First-principles data

We ran r2SCAN+rVV10 on C2Cl4N3P in Cmcm (-3% uniaxial strain along [001]) and found that its volume is 18.4 Å³/atom. When CsRbLa2O4 in P-6m2 (-3% uniaxial strain along [1-100]) is calculated with SevenNet-l3i5 (machine-learned potential), the volume is 20.6 Å³/atom. We ran DFT-HSE06 on MgLa2SiO6 in R-3 and found that its volume is 11.0 Å³/atom. Experimentally, unstrained CdS (F-43m) has a volume of 24.81 Å³/atom (diffraction). We ran DFT (LDA) on rock-salt cadmium(II) sulfide (+1.2% biaxial strain in the (111) plane) and found that its volume is 19.4 Å³/atom. We ran DFT-r2SCAN on Cu4CdHgCl8 in Amm2 and found that its volume is 23.6 Å³/atom. When HfNiGa in P-62m (+3% uniaxial strain along [0001]) is calculated with DFT-r2SCAN, the volume is 15.2 Å³/atom. In the lab, SmRuGe (Pnma) shows a volume of 19.11 Å³/atom (diffraction). When SmRuGe in P4/nmm is calculated with DFT-PBEsol, the volume is 20.4 Å³/atom. We ran DFT-PBEsol on Ba3Ni2O5 in Cmmm and found that its volume is 15.6 Å³/atom.